1. KTlSeS [Ima2]: r2SCAN directionally averaged hole effective mass (harmonic mean) 0.991 m_0, highest Gamma-point phonon wavenumber of the calculated cell 272.2 cm^-1, ΔH_mix relative to KTlSe₂ (I4/mcm) and KTlS₂ (I4/mcm) 5.433 meV/atom
2. Ca₂Ag₂Al [Immm]: HSE06 elastic-constant Debye temperature T_D 263.9 K
3. Sr₂Si₂As₃P [C2]: HISS directionally averaged hole effective mass (harmonic mean) 0.330 m_0, Voigt–Reuss–Hill shear modulus 22.32 GPa, VRH Young's modulus 58.97 GPa, highest Gamma-point phonon wavenumber of the calculated cell 494.2 cm^-1, ΔH_mix relative to SrSiAs₂ (I4̄2d) and SrSiP₂ (I4̄2d) 1.349 meV/atom, ν_VRH 0.321
4. Zn₇Se₄S₂Te [Cm]: HSE06 average volume per atom 23 Å^3/atom
5. Sc₃RhZn₂ [P4/mmm]: HISS+SOC average volume per atom 18 Å^3/atom
6. SnGeSi₂O₈ [Cmmm]: r2SCAN average volume per atom 9 Å^3/atom
7. Mo₆IrAl [Pm3̄]: HSE12s (remark: doubtful) N(E) within ~0.2 eV of E_F 0.635 states/eV per atom
8. WPt [Pmma]: TM formation energy from the elements -0.2 eV/atom
9. Ba2TiSnO6 [Fm-3m]: mBJ calculated direct gap E_g,dir 3.397 eV
10. Hg₂Zn₃S₅ [R3m], [112̄0] axis strained by +2%, remaining dimensions unchanged: HSE06 (remark: without LO-TO splitting) highest optical phonon frequency at Γ 327 cm^-1
11. Mg₃InGe₈ [R3̄m]: HSE06 average volume per atom 22 Å^3/atom
12. BSiPN₄ [R3]: PBEsol bulk modulus 214 GPa
13. InAlO₃ [P2₁/m]: optB88-vdW formation energy from the elements -2.6 eV/atom
14. ZrSSe [P2₁/m]: PBE0 calculated direct gap E_g,dir 2.227 eV
15. Mn₃Ni [Pm3̄m]: PET-OMAD-S (machine-learned potential) Voigt–Reuss–Hill shear modulus 163.4 GPa, VRH Young's modulus 411.1 GPa, C11 432.9 GPa, C12 208.4 GPa, C44 210.1 GPa, ν_VRH 0.258
16. Fr2NaGaF6 [Fm-3m]: LDA+SOC C44 27.61 GPa, ν_VRH 0.330, aggregate compressional wave velocity V_P 3.322 km s⁻¹, shear sound speed (polycrystalline) 1.675 km s⁻¹, elastic-constant Debye temperature T_D 222.3 K
17. ZnCdAl2As2O2 [P21]: r2SCAN calculated E_gap 0.9 eV
18. SrCu₂GaSn [Imm2]: PET-MAD-S 1.6 (machine-learned potential) Voigt–Reuss–Hill shear modulus 32.79 GPa, VRH Young's modulus 83.85 GPa, ν_VRH 0.279, aggregate compressional wave velocity V_P 4.027 km s⁻¹, shear sound speed (polycrystalline) 2.231 km s⁻¹, elastic-constant Debye temperature T_D 271.1 K
19. HfRuRhGa [F-43m], +1.5% biaxial strain in the (001) plane: PET-OMat-S (machine-learned potential) E_strain 7.066 meV/atom, avg. in-plane stress (+ = tension) 4.856 GPa
20. Mg₅S₄Te [I4̄m2]: PBEsol average volume per atom 24 Å^3/atom
21. Cu₂ScAlSe₄ [I4̄2m]: Hartree-Fock calculated direct gap E_g,dir 9.018 eV
22. Cu₂InGaS₄ [I4̄], +0.75% strain applied along the [110] axis: LDA average volume per atom 19 Å^3/atom
23. ZrCu4Al [F-43m]: PBEsol average volume per atom 14 Å^3/atom
24. HgO [P3221], +3% biaxial strain in the (11-20) plane: rVV10 (remark: without LO-TO splitting) highest optical phonon frequency at Γ 525 cm^-1
25. LiY₂AuO₂Te₂ [P4̄m2], +1.6% strain applied along the [100] axis: SCAN average volume per atom 20 Å^3/atom
26. Ge₂S₃ [R3̄]: rVV10 average volume per atom 22 Å^3/atom
27. CdZn3Se4 [P-4m2], +1.5% biaxial strain in the (110) plane: MS-PBEl calculated direct gap E_g,dir 1.191 eV; vs observed: CdZn3Se4 (alloy, F-43m): band gap 2.46 eV (film, 15 K, photoluminescence)
28. rhombohedral diindium trioxide, under biaxial strain of +0.75% in the (112̄0) plane: r2SCAN E_strain 1.118 meV/atom, avg. in-plane stress (+ = tension) 1.853 GPa
29. Co2AgAl [P3m1], +1% uniaxial strain along [1-100]: HSE06 average volume per atom 14 Å^3/atom
30. Ta₂Pb [I4/mmm]: TM N(E) within ~0.2 eV of E_F 0.420 states/eV per atom, Fermi velocity averaged over the Fermi surface 5.213 10⁵ m/s
31. InAl₂ [R3̄m]: MACE-MPA-0 (machine-learned potential) Voigt–Reuss–Hill shear modulus 5.69 GPa, VRH Young's modulus 16.33 GPa, C11 49.17 GPa, C12 41.49 GPa, C13 38.09 GPa, C33 51.37 GPa
32. TaRuAl [P6̄2m]: PBEsol C33 298.4 GPa, C44 82.58 GPa, ν_VRH 0.335, aggregate compressional wave velocity V_P 5.378 km s⁻¹, shear sound speed (polycrystalline) 2.681 km s⁻¹, elastic-constant Debye temperature T_D 360.8 K